compound	space group	system	observed	theory	volume [Å³/atom]
ScGaN2	C2/m	-	-	PET-OMAD-S (machine-learned potential)	10.4
monoclinic lanthanum niobate	P2/c, no. 13	-	LaNbO4 (C2/c): volume = 13.85 Å³/atom (diffraction)	SevenNet-l3i5 (machine-learned potential)	14.1
orthorhombic ordered Hf<sub>0.25</sub>Zr<sub>0.75</sub>O<sub>2</sub>	Amm2, no. 38	-	-	DFT (PBEsol)	11.0
MgZnO2	P3m1	-	-	rigid-ion Morse (force field)	11.8
hcp In	P63/mmc	-	In (I4/mmm): volume = 26.14 Å³/atom (diffraction)	DFT (PBEsol)	25.4
Sc2Ni2SnSe	R3m	-	-	PET-OMat-S (machine-learned potential)	18.2
monoclinic Ba<sub>2</sub>LaTaO<sub>6</sub>	C2/m, no. 12	+1% biaxial strain in the (001) plane	-	PET-OMAD-S (machine-learned potential)	16.3
monoclinic Sc<sub>2</sub>InGaN<sub>4</sub>	P2/m, no. 10	-	-	PET-MAD-S 1.6 (machine-learned potential)	11.1